Q: What does DFT (PBEsol) give for hexagonal Cu3Al (P63/mmc) (-2.25% isotropic strain within the (10-10) plane)?
A: The average volume per atom is 11.7 A^3/atom.

Task: estimate the SevenNet-l3i5 (machine-learned potential) result for monoclinic NiCu6 (C2/m) (-0.75% uniaxial deformation along [010]).
Answer: average volume per atom 11.6 A^3/atom

Task: estimate the r²SCAN+D3(BJ) result for monoclinic C7H8Cl2O4 (C2) (at p = 2 GPa).
Answer: average volume per atom 9.9 A^3/atom
Measurements on C7H8Cl2O4 (C2) at ambient pressure find a volume of 11.42 Å³/atom (100 K, diffraction).

Q: What does PET-OMat-S (machine-learned potential) give for Tl2PdS2 (Cmc21)?
A: The average volume per atom is 25.8 A^3/atom.